DFT results

In the lab, unstrained VSi2 (P6222) shows a shear modulus of 142 GPa and a Young's modulus of 342.6 GPa (single crystal, Hill average of measured single-crystal elastic constants). According to PET-OMat-S (machine-learned potential), vanadium disilicide (space group I4/mmm) (using the VGe₂ cell parameters) has a Hill shear modulus of 84.98 GPa, a VRH-averaged elastic modulus E of 202.3 GPa, a single-crystal elastic constant C11 of 164.6 GPa, a single-crystal elastic constant C12 of 101.3 GPa, a single-crystal elastic constant C13 of 55.04 GPa and a single-crystal elastic constant C33 of 228.7 GPa.